Computed values

Compound & Symmetry & Case & Method & Theoretical band gap [eV] & lab value \\
\hline
MnCr$_5$Ta$_6$ & Immm & - & HISS & 0.00 & - \\
Al$_2$PtCo & P2$_1$ & - & HSE & 0.00 & - \\
Al & R-3m & (10-10) surface, 10.7 Å film & HISS & 0.00 & bulk Al (phase not stated): band gap 0 eV (a metal, no gap) \\
Co$_4$IrRu(010) surface & Amm2 & 3.9 Å slab & DFT-LDA & 0.00 & - \\
PtPd3 & P-6m2 & (11-20) surface, 4.1 Å film & HSE & 0.00 & - \\
Sn$_4$Se$_3$S & Cm & - & M06-SX & 0.94 & Sn4Se3S (alloy, Pnma): band gap 0.94 eV (300 K) \\
ScKSe$_2$(11$\bar{2}$0) surface & R$\bar{3}$m & 9.9 Å slab & r²SCAN & 1.66 & - \\
LuNaO$_2$(11$\bar{2}$0) surface & R$\bar{3}$m & 9.9 Å slab & HSE12 & 4.07 & - \\
TiScSi & P4/nmm & - & vdW-DF-cx & 0.00 & - \\
A-type lanthana(10$\bar{1}$1) surface & - & 8.9 Å slab & HSE & 2.13 & bulk La2O3 (P-3m1): band gap 6.0 eV (approximate) \\
VP & I41md & (100) surface, 14.1 Å film & DFT-LDA & 0.00 & - \\
Sr$_4$Sb$_2$N(100) surface & I4/mmm & 12.6 Å slab & r²SCAN & 0.00 & - \\
Pb$_3$S$_2$Se(100) surface & Immm & 10.5 Å slab & HSE & 0.40 & - \\
GaCoMn & I4mm & - & HSE12 & 0.00 & - \\
GaCuLaCa(110) surface & F$\bar{4}$3m & 5.1 Å slab & HSE & 0.00 & - \\
In$_2$Ti(010) surface & Cmmm & 13.1 Å slab & HSE & 0.00 & - \\